Simulation summary

Within MACE-MPA-0 (machine-learned potential), BaSrZrSnO<sub>6</sub> (P4/nmm) is found to have a volume of 15 Å³ per atom.

WSSe (P-3m1) (+3% isotropic strain within the (0001) plane) was studied in PBE+D3(BJ), where its volume equals 20 Å³ per atom.

Within r2SCAN+D3(BJ)-ATM, HfSnO<sub>4</sub> (Pmma) (-1.5% isotropic strain within the (100) plane) is found to have a volume of 20 Å³ per atom.

Within PET-OMAD-S (machine-learned potential), Ge<sub>2</sub>GaSb<sub>3</sub>Te<sub>4</sub>Se<sub>4</sub> (Cm) is found to have a volume of 27 Å³ per atom.

Within DFT-r2SCAN, sodium metagermanate (Cmc2<sub>1</sub>) is found to have a volume of 14 Å³ per atom. When it is measured, the volume is 13.83 Å³/atom (diffraction).

rock-salt indium monophosphide was studied in PET-MAD-S 1.6 (machine-learned potential), where its volume equals 21 Å³ per atom. Experiment gives InP (F-43m) a volume of 25.41 Å³/atom (diffraction).

Y<sub>3</sub>AlO<sub>6</sub> (R3) was studied in SevenNet-0 (machine-learned potential), where its volume equals 13 Å³ per atom.

Mg3Cu2O4Cl2 (I4/mmm) was studied in rev-vdW-DF2, where its volume equals 13 Å³ per atom.

yttrium oxyselenide (P-3m1) was studied in LAK, where its volume equals 18 Å³ per atom.

Within DFT-PBEsol, Cd<sub>4</sub>SeTe<sub>3</sub> (Pmm2) is found to have a volume of 33 Å³ per atom.

Zn<sub>2</sub>Sb (P4/nmm) was studied in DFT-PBEsol, where its volume equals 19 Å³ per atom.

MgZnO<sub>2</sub> (P-6m2) was studied in revPBE+D3(BJ), where its volume equals 11 Å³ per atom.

Co<sub>2</sub>PtPdSi<sub>4</sub> (Pm) was studied in DFT (LDA), where its volume equals 13 Å³ per atom.

orthorhombic tin(II) selenide (Pnma) (uniaxial strain ∥ [100]: +1%) was studied in rev-vdW-DF2, where its volume equals 27 Å³ per atom. Experimentally, unstrained SnSe (Fm-3m) has a volume of 27.27 Å³/atom (diffraction).

Ga<sub>2</sub>Al<sub>2</sub>SnO<sub>8</sub> (C2/m) (+2% isotropic strain within the (100) plane) was studied in DFT-r2SCAN, where its volume equals 11 Å³ per atom.

Within PBE+D3(BJ), WMoS<sub>2</sub>Se<sub>2</sub> (P3m1) (uniaxial strain ∥ [11-20]: -1%) is found to have a volume of 18 Å³ per atom.

TiS2 (P-3m1) (+2% biaxial strain in the (0001) plane) was studied in DFT (LDA), where its volume equals 18 Å³ per atom. Measurements on unstrained TiS2 (P-3m1) find a volume of 18.96 Å³/atom (diffraction).

Within PBE+D3(BJ), BiAsSe2Te (R3m) is found to have a volume of 27 Å³ per atom.

Within PET-MAD-S 1.6 (machine-learned potential), Sr<sub>2</sub>CaTi<sub>3</sub>O<sub>9</sub> (P4/mmm) is found to have a volume of 12 Å³ per atom.

Within PBE+D3(BJ), WMo<sub>2</sub>S<sub>4</sub>Se<sub>2</sub> (Cm) is found to have a volume of 18 Å³ per atom.

Ga<sub>4</sub>P<sub>3</sub>Sb (Amm2) was studied in DFT (LDA), where its volume equals 22 Å³ per atom.

Within DFT (LDA), HfPtSi (F-43m) (under 16 GPa) is found to have a volume of 17 Å³ per atom. In experiments on HfPtSi (Pnma) at ambient pressure, the volume is 15.91 Å³/atom (diffraction).

Si (Pm-3m) (at 2.5 GPa) was studied in DFT-PBEsol, where its volume equals 15 Å³ per atom. Experiment gives Si (Fd-3m) at ambient pressure a volume of 20.02 Å³/atom (300 K, diffraction).

gallium monoarsenide was studied in DFT-PBE, where its volume equals 24 Å³ per atom. As measured, it has a volume of 22.59 Å³/atom (diffraction).